DFT results

[GGA-PBEsol] BaPbZr₂O₆ in Cm, #8, biaxial ε_∥ = -2.25%, (100) plane: longest center-to-vertex distance in the Zr coordination polyhedron = 2.161 Å, out-of-plane strain normal to (100) = 1.961 %
[SevenNet-0 (machine-learned potential)] NiAs-type chromium(II) telluride in P6₃/mmc, #194: volume per atom = 23.3 Å^3/atom; vs experimental value: volume 21.31 Å³/atom (diffraction)
[GGA-PBEsol] ScAsSe₂Te, 2D slab, cell parameters taken from ScSbSe₂Te (remark: doubtful): valence band maximum below the vacuum level = 4.97 eV
[DFT-LDA] tetradymite-type Sb₂SeTe₂, biaxial ε_∥ = -1%, (0001) plane: volume per atom = 29.2 Å^3/atom; vs experimental value: unstrained Sb2SeTe2 (R-3m): volume 30.32 Å³/atom (302 K, diffraction)
[GGA-PBE] W2Co3Ag in R-3m, on the lattice of Ti2Co3Ag: average nearest-neighbor distance = 2.558 Å, mean distance d_avg of the 16 nearest atoms from the W site = 2.916 Å
[GGA-PBE] BaSrPt₁₀ in P6/mmm, #191, +2% equibiaxial strain in (0001), other strain components zero: DOS near E_F (about ±0.4 eV) = 0.794 states/eV per atom, E_strained − E_unstrained = 14.06 meV per atom, average in-plane stress (σ_xx + σ_yy)/2 (tensile > 0) = 5.542 GPa
[GGA-PBE] LiLu₄Mn₃Sn₄ in Cm, #8: heat of formation = -0.35 eV per atom
[GGA-PBE] TiIr₃O₈ in C2/m, #12, ε_[010] = +1.2%, uniaxial: calculated band gap E_g = 0.00 eV
[PET-OMat-S (machine-learned potential)] Ru₉Rh in P6̄m2, #187, biaxial ε_∥ = +2.4%, (0001) plane: E_strained − E_unstrained = 26.92 meV per atom, average in-plane stress (σ_xx + σ_yy)/2 (tensile > 0) = 12.04 GPa
[WC] SiO₂ (silicon(IV) oxide) in C222₁, #20, biaxial ε_∥ = +2%, (001) plane: calculated band gap E_g = 5.75 eV; vs experimental value: unstrained SiO2 (hexagonal, P3121): band gap 8.9 eV (direct)
[PBE0@PBE] Mg₂Br₃Cl, 2D slab: valence band maximum below the vacuum level = 7.97 eV
[SevenNet-0 (machine-learned potential)] Cs₂FBr in P4/mbm, #127: heat of formation = -2.18 eV per atom